{"compound": "C18H4F4N4S4", "space_group": "P-1, no. 2", "system": "at p = 2 GPa", "lab value": "C18H4F4N4S4 (P-1) at ambient pressure: volume 12.15 Å³/atom (93 K, diffraction)", "method": "r²SCAN+rVV10", "V/N [Å3/atom]": 10.7}
{"compound": "Nb3WPt8 intermetallic", "space_group": "Immm, no. 71", "method": "HSE12s", "V/N [Å3/atom]": 15.8}
{"compound": "TaWRuNi5 intermetallic", "space_group": "Amm2, no. 38", "method": "MACE-MPA-0 (machine-learned potential)", "V/N [Å3/atom]": 12.6}
{"compound": "ScNbP2", "space_group": "P4/mmm", "method": "OFR2", "V/N [Å3/atom]": 16.9}
{"compound": "Si2H6O2S", "space_group": "Cmcm, no. 63", "method": "rVV10", "remark": "doubtful: two programs disagree under rVV10", "V/N [Å3/atom]": 13.2}
{"compound": "AlB3As4", "space_group": "R3m, no. 160", "method": "GFN1-xTB (tight binding)", "V/N [Å3/atom]": 15.0}
{"compound": "TiNb4 intermetallic", "space_group": "I4/m, no. 87", "system": "at p = 3 GPa", "method": "PBEsol", "V/N [Å3/atom]": 17.0}
{"compound": "ordered BaSn0.75Ge2.25", "space_group": "Cm, no. 8", "system": "uniaxial strain ∥ [001]: -0.8%", "method": "HSE06", "V/N [Å3/atom]": 26.3}